crystal & space group & system & method & calculated Eg [eV] & expt. \\
\hline
SnTe3 & P4/mmm & (110) surface, 18.9 Å film & r2SCAN+rVV10 & 0.00 & - \\
ordered Mg₀.₄Cd₀.₆O & Imm2, #44 & - & r2SCAN+D4 & 1.09 & - \\
Ca₄Bi₃SbSe₈F₄ & I4mm, #107 & - & HSE06+D3(BJ) & 0.53 & - \\
Ni2Ag2In5Bi & P3m1 & (11-20) surface, 4.5 Å film & DFT-PBEsol & 0.00 & - \\
ScCuSe₂ & P3m1, #156 & (112̄0) slab, 11.7 Å film & HISS & 2.38 & - \\
YCoSn & Pnma, #62 & (100) slab, 14.4 Å film & DFT-r2SCAN & 0.00 & - \\
Hf₂Au₃Cu & - & (110) slab, about 7 Å thick & DFT-HSE06 & 0.00 & - \\
GaAl3P2Sb2 & Cm & - & HISS & 1.56 & - \\
CuSnSbSe₃ & P2₁/m, #11 & (010) slab, 10.0 Å film & DFT-PBEsol & 0.54 & - \\
RaTe & Fm3̄m, #225 & (110) slab, 12.6 Å film & DFT-HSE06 & 2.04 & - \\
Ga4Se3S & C2/m & sheet, 3 layers & HSE06+D3(BJ) & 2.31 & - \\
Pb₄SnS₅ & I4/m, #87 & (100) slab, 13.9 Å film & DFT-PBEsol & 0.16 & bulk Pb0.8Sn0.2S (alloy, Pnma): band gap = 1.22 eV (295 K, diffuse reflectance) \\
Mg6Zn2Se5STe2 & Fmm2 & - & B1WC & 2.40 & - \\
ErRuAuSn & I4̄m2, #119 & - & DFT-HSE06 & 0.00 & - \\
LiRhSe₂ & P3̄m1, #164 & (101̄0) slab, 9.8 Å film & DFT-HSE06 & 0.53 & - \\
ZrSnS₄ & Imma, #74 & (110) slab, 10.3 Å film & DFT-PBEsol & 1.10 & - \\
SnH₂F₂ & P2₁, #4 & two-dimensional structure, 1 layer & HSE06+D3(BJ) & 5.32 & - \\
MgLa₂NbO₆ & R3̄, #148 & (112̄0) slab, 11.4 Å film & r2SCAN+rVV10 & 0.55 & - \\
Mg₂Zn₃SSe₄ & Cm, #8 & (010) slab, 8.1 Å film & DFT-PBEsol & 2.33 & - \\
Pt₂NiCuAl₄ & P4mm, #99 & - & DFT-PBEsol & 0.00 & - \\
Sr₂OTe & Cmcm, #63 & (100) slab, 10.6 Å film & DFT-HSE06 & 1.95 & - \\
CaAl₂Te₄ & P4/nbm, #125 & (100) slab, 12.0 Å film & DFT-HSE06 & 2.43 & - \\
V₄WIr₅ & P4/mmm, #123 & (110) slab, 5.8 Å film & HISS & 0.00 & - \\
HfCu₂Si₂ & I4/mmm, #139 & (100) slab, 5.5 Å film & DFT-HSE06 & 0.00 & - \\